Compound & Symmetry & Case & Functional & Remark & Result & measured \\
\hline
LiPN2 & I-42d & +1% uniaxial strain along [100] & PBEsol & - & CBM effective mass 0.45 m0 & - \\
Al3Pb & Pm-3m & - & rSCAN & - & volume per atom 21.0 Å³ per atom & - \\
rocksalt SrS & Fm$\bar{3}$m & - & optB88-vdW & - & calculated minimum vertical band gap 3.312 eV & smallest direct gap = 4.83 eV (NaCl type, single crystal, 2 K, direct gap at X point) \\
cubic Ag$_2$O & Pn$\bar{3}$m & at p = 6 GPa & r2SCAN & - & a 4.658 Å; density ρ 7.616 g cm⁻³; average nearest-neighbor distance 2.017 Å; shortest bond length from Ag to its first coordination sphere 2.017 Å; distance from Ag to its farthest first-shell neighbor 2.017 Å; ΔV/V -5.938 % & Ag2O (cubic, Pn-3m) at ambient pressure: density = 7.22 g/cm³ (298 K); Ag2O (cuprite, Pn-3m) at ambient pressure: a = 4.69 Å \\
B1 CaS & - & - & PBEsol & - & orientation-averaged phonon thermal conductivity at 300 K 27.59 W/m·K; isotopically pure lattice thermal conductivity κ$_{pure}$ at 300 K, averaged over x, y and z 29.63 W/m·K & - \\
fcc Ir & - & at p = 8 GPa & PBE & - & calculated band-gap energy 0.00 eV & Ir (Fm-3m) at ambient pressure: band gap = 0 eV (a metal, no gap) \\
HfSiC$_2$ & R3m & - & rSCAN & doubtful & CBM effective mass 0.69 m0 & - \\
tetragonal TlInSe2 & I4/mcm & - & PBEsol & - & elastic modulus C$_{33}$ 78.85 GPa; elastic modulus C$_{44}$ 12.93 GPa; Poisson's ratio (Voigt–Reuss–Hill average) 0.288; polycrystalline longitudinal elastic wave velocity v$_l$ 2.615 km/s; polycrystalline transverse sound velocity 1.427 km/s; θ$_D$ from elastic constants 157.6 K & C33 = 83.54 GPa (single crystal, ultrasonic pulse-echo overlap), C44 = 11.88 GPa (single crystal, ultrasonic pulse-echo overlap) \\